Calculated properties

Calculations on fluorite-type SrCl2 in Fm-3m with MS2 yield an elastic tensor component C33 of 75.0 GPa, an elastic tensor component C44 of 10.0 GPa and an elastic tensor component C66 of 10.0 GPa. In the lab, it shows a C44 of 9.72 GPa (195 K, ultrasonic pulse echo).
Calculations on Ni3Ti-type TiPd₃ with r²SCAN+rVV10 yield a cohesive energy of 5.23 eV per atom.